Simulation summary

| formula | space group | system | method | result | expt. |
|---|---|---|---|---|---|
| Cu₂SrO₃ | Cmmm, #65 | biaxially strained by -2% in the (001) plane | DFT-PBE | lattice parameter a 3.901 Å; unit-cell parameter b 11.35 Å; c-axis length 3.612 Å; mass density 5.457 g/cc; average nearest-neighbor distance ⟨dNN⟩ 2.006 Å; shortest Cu nearest-neighbour distance 1.874 Å | Cu2SrO3 (Cmmm): a = 3.931, b = 11.563, c = 3.493 Å (powder, diffraction, on the paper's own axes) |
| β-quartz silicon(IV) oxide | - | uniaxially strained by +1% along [11̄00] | DFT-r2SCAN | lattice parameter a 5.098 Å; c-axis length 5.515 Å; mass density 2.424 g/cc; average nearest-neighbor distance ⟨dNN⟩ 1.610 Å; shortest O nearest-neighbour distance 1.608 Å; maximum first-shell O–neighbour separation r_max 1.611 Å | unstrained SiO2 (high quartz (hexagonal, called α in source), P6222): density 2.533 g/cm³ (high-temperature form); unstrained SiO2 (β-quartz, P6222): a = 5.01, c = 5.47 Å (high-temperature phase) |
| LiBaGaF6 | P-31c | - | DFT-PBE | lattice parameter a 5.326 Å; c-axis length 11.18 Å; mass density 3.965 g/cc; average nearest-neighbor distance ⟨dNN⟩ 2.026 Å | - |
| VMnNaF₆ | P4₂nm, #102 | - | PBE+U | lattice parameter a 4.964 Å; c-axis length 9.884 Å | - |
| CsScBr2Cl | P4/mmm | +0.75% biaxial strain in the (110) plane | DFT-PBEsol | lattice parameter a 5.364 Å; c-axis length 5.089 Å; mass density 4.232 g/cc; average nearest-neighbor distance ⟨dNN⟩ 2.830 Å; shortest Sc nearest-neighbour distance 2.545 Å; maximum first-shell Sc–neighbour separation r_max 2.682 Å | - |
| alpha-trisilicon tetranitride | P31c, #159 | biaxially strained by +3% in the (112̄0) plane | DFT-PBEsol | lattice parameter a 7.914 Å; c-axis length 5.805 Å; mass density 3.036 g/cc; average nearest-neighbor distance ⟨dNN⟩ 1.750 Å; shortest Si nearest-neighbour distance 1.740 Å; maximum first-shell Si–neighbour separation r_max 1.786 Å | unstrained Si3N4 (α, P31c): a = 7.753, c = 5.618 Å (X-ray diffraction), density 3.2 g/cm³ (ceramic, hot pressed) |
| HfAl₂SrO₆ | Imm2, #44 | - | DFT-PBE | lattice parameter a 5.377 Å; unit-cell parameter b 7.509 Å; c-axis length 5.250 Å; mass density 6.519 g/cc; average nearest-neighbor distance ⟨dNN⟩ 1.971 Å; shortest Al nearest-neighbour distance 1.848 Å | - |
| HgMgSe₂ | P3m1, #156 | uniaxially strained by -0.75% along [11̄00] | DFT-PBEsol | lattice parameter a 4.271 Å; c-axis length 6.930 Å; mass density 5.773 g/cc; average nearest-neighbor distance ⟨dNN⟩ 2.598 Å; shortest Se nearest-neighbour distance 2.578 Å; maximum first-shell Se–neighbour separation r_max 2.658 Å | - |
| WTiCN | P-3m1 | -0.75% biaxial strain in the (0001) plane | DFT-PBEsol | lattice parameter a 2.890 Å; c-axis length 11.08 Å; mass density 10.68 g/cc; average nearest-neighbor distance ⟨dNN⟩ 2.147 Å; shortest W nearest-neighbour distance 2.152 Å; maximum first-shell W–neighbour separation r_max 2.216 Å | - |
| perovskite SrTaNO2 | I4/mcm | - | DFT-PBEsol | lattice parameter a 5.595 Å; c-axis length 8.201 Å; mass density 8.140 g/cc; average nearest-neighbor distance ⟨dNN⟩ 2.138 Å; shortest O nearest-neighbour distance 2.019 Å; maximum first-shell O–neighbour separation r_max 2.019 Å | a = 5.702, c = 8.054 Å (tetragonal perovskite) |
| TiMgN₂ | P3m1, #156 | at p = 12 GPa | DFT-PBEsol | lattice parameter a 3.437 Å; c-axis length 4.181 Å; mass density 3.888 g/cc; average nearest-neighbor distance ⟨dNN⟩ 1.935 Å; avg. NN distance at the Ti site (4 neighbors) 1.962 Å | - |
| Pt3Ag | Cmmm | -1.5% uniaxial strain along [001] | DFT-PBEsol | lattice parameter a 5.571 Å; unit-cell parameter b 8.053 Å; c-axis length 2.706 Å; mass density 18.96 g/cc; average nearest-neighbor distance ⟨dNN⟩ 2.706 Å; shortest Pt nearest-neighbour distance 2.706 Å | - |
| Cd3SeTe2 | Imm2 | at 8 GPa | DFT-PBEsol | lattice parameter a 4.312 Å; unit-cell parameter b 12.91 Å; c-axis length 6.020 Å; mass density 6.653 g/cc; average nearest-neighbor distance ⟨dNN⟩ 2.577 Å; shortest Se nearest-neighbour distance 2.523 Å | - |
| CuInAsCl | I212121 | +1% biaxial strain in the (100) plane | DFT-PBEsol | lattice parameter a 5.768 Å; unit-cell parameter b 6.158 Å; c-axis length 10.93 Å; mass density 4.939 g/cc; average nearest-neighbor distance ⟨dNN⟩ 2.413 Å; shortest Cu nearest-neighbour distance 2.329 Å | - |
| Nb2RuIrO8 | Cmmm | - | DFT-PBE | lattice parameter a 6.589 Å; unit-cell parameter b 6.673 Å; c-axis length 6.261 Å; mass density 7.323 g/cc; average nearest-neighbor distance ⟨dNN⟩ 2.018 Å; shortest O nearest-neighbour distance 2.005 Å | - |
| TaMo5N6 | C2/m | +3% biaxial strain in the (001) plane | DFT (LDA) | lattice parameter a 15.12 Å; unit-cell parameter b 2.915 Å; c-axis length 5.545 Å; mass density 10.12 g/cc; average nearest-neighbor distance ⟨dNN⟩ 2.164 Å; shortest N nearest-neighbour distance 2.153 Å | - |
| Co₄GeTi | P6̄m2, #187 | at p = 20 GPa | DFT-PBE | lattice parameter a 3.940 Å; c-axis length 4.832 Å; mass density 9.106 g/cc; average nearest-neighbor distance ⟨dNN⟩ 2.321 Å; shortest Ge nearest-neighbour distance 2.275 Å; maximum first-shell Ge–neighbour separation r_max 2.575 Å | - |
| SnSeO5 | Pnma | - | DFT-PBE | lattice parameter a 12.02 Å; unit-cell parameter b 5.609 Å; c-axis length 7.046 Å; mass density 3.884 g/cc; average nearest-neighbor distance ⟨dNN⟩ 1.734 Å | - |
| AlGa₂N₃ | P3m1, #156 | uniaxially strained by -1% along [112̄0] | DFT-PBEsol | lattice parameter a 3.158 Å; c-axis length 15.39 Å; mass density 5.242 g/cc; average nearest-neighbor distance ⟨dNN⟩ 1.916 Å; shortest Al nearest-neighbour distance 1.896 Å; maximum first-shell Al–neighbour separation r_max 1.913 Å | - |
| copper aluminium ditelluride | P3m1, #156 | biaxially strained by -1% in the (0001) plane | DFT-PBEsol | lattice parameter a 4.192 Å; c-axis length 7.001 Å; mass density 5.389 g/cc; average nearest-neighbor distance ⟨dNN⟩ 2.540 Å; shortest Al nearest-neighbour distance 2.550 Å; maximum first-shell Al–neighbour separation r_max 2.706 Å | unstrained CuAlTe2 (chalcopyrite, I-42d): density 5.5 g/cm³ |
| InAg₂Au | P3m1, #156 | - | DFT-PBE | lattice parameter a 3.065 Å; c-axis length 9.528 Å; mass density 11.30 g/cc; average nearest-neighbor distance ⟨dNN⟩ 2.937 Å | - |
| Ga₃In₂P₃As₂ | Cm, #8 | biaxially strained by -0.75% in the (100) plane | DFT-PBE | lattice parameter a 13.55 Å; unit-cell parameter b 4.058 Å; c-axis length 9.913 Å; mass density 4.741 g/cc; average nearest-neighbor distance ⟨dNN⟩ 2.434 Å; shortest As nearest-neighbour distance 2.477 Å | - |
| SnSiGeO6 | P1 | - | DFT-PBEsol | lattice parameter a 4.894 Å; unit-cell parameter b 5.179 Å; c-axis length 5.771 Å; mass density 4.041 g/cc; average nearest-neighbor distance ⟨dNN⟩ 1.706 Å; shortest Sn nearest-neighbour distance 1.943 Å | - |
| barium manganese arsenide | I4/mmm, #139 | biaxially strained by -1% in the (001) plane | DFT-PBEsol | lattice parameter a 3.970 Å; c-axis length 13.14 Å; mass density 6.366 g/cc; average nearest-neighbor distance ⟨dNN⟩ 2.628 Å; shortest Mn nearest-neighbour distance 2.442 Å; maximum first-shell Mn–neighbour separation r_max 2.442 Å | unstrained BaMn2As2 (ThCr2Si2-type tetragonal, I4/mmm): a = 4.163, c = 13.448 Å (powder X-ray diffraction) |
| Zn₂SeTe | Pm, #6 | - | DFT-r2SCAN | lattice parameter a 7.205 Å; unit-cell parameter b 4.172 Å; c-axis length 10.19 Å; mass density 5.485 g/cc; average nearest-neighbor distance ⟨dNN⟩ 2.504 Å; conventional unit cell angle β 90.20 ° | - |
| HfTa3O8 | Pmmm | - | DFT-PBEsol | lattice parameter a 2.973 Å; unit-cell parameter b 6.895 Å; c-axis length 6.962 Å; mass density 9.881 g/cc; average nearest-neighbor distance ⟨dNN⟩ 2.021 Å; shortest O nearest-neighbour distance 2.001 Å | - |
| Al₅Mo | P6₃22, #182 | - | DFT-r2SCAN | lattice parameter a 4.870 Å; c-axis length 8.825 Å; mass density 4.231 g/cc; average nearest-neighbor distance ⟨dNN⟩ 2.736 Å; shortest Mo nearest-neighbour distance 2.734 Å; maximum first-shell Mo–neighbour separation r_max 2.811 Å | a = 4.912, c = 8.86 Å (diffraction); Al5Mo (phase not stated): density 3.981 g/cm³ (X-ray) |
| Al₄PAs₃ | Cm, #8 | biaxially strained by -2.25% in the (001) plane | DFT-PBEsol | lattice parameter a 14.42 Å; unit-cell parameter b 3.882 Å; c-axis length 6.927 Å; mass density 3.482 g/cc; average nearest-neighbor distance ⟨dNN⟩ 2.395 Å; shortest As nearest-neighbour distance 2.414 Å | - |
| TiSiC₂ | P3m1, #156 | biaxially strained by +1% in the (0001) plane | DFT-PBE | lattice parameter a 3.281 Å; c-axis length 5.098 Å; mass density 3.492 g/cc; average nearest-neighbor distance ⟨dNN⟩ 1.929 Å; shortest C nearest-neighbour distance 1.887 Å; maximum first-shell C–neighbour separation r_max 2.125 Å | - |
| titanium monosilicide | Cmmm, #65 | input structure: Cmmm, No. 65 | DFT-PBEsol | lattice parameter a 3.615 Å; unit-cell parameter b 4.126 Å; c-axis length 3.785 Å; mass density 4.468 g/cc; average nearest-neighbor distance ⟨dNN⟩ 2.617 Å; closest interatomic contact involving titanium 2.617 Å | TiSi (Pnma): density 4.32 g/cm³ (X-ray) |
| NiIrRu₂ | P2/m, #10 | at p = 5 GPa | DFT-PBEsol | lattice parameter a 4.493 Å; unit-cell parameter b 2.641 Å; c-axis length 4.540 Å; mass density 14.77 g/cc; average nearest-neighbor distance ⟨dNN⟩ 2.606 Å; shortest Ni nearest-neighbour distance 2.606 Å | - |
| Fe₂YLaO₆ | Pmc2₁, #26 | - | PBE+U | lattice parameter a 7.832 Å; unit-cell parameter b 5.442 Å; c-axis length 5.650 Å | - |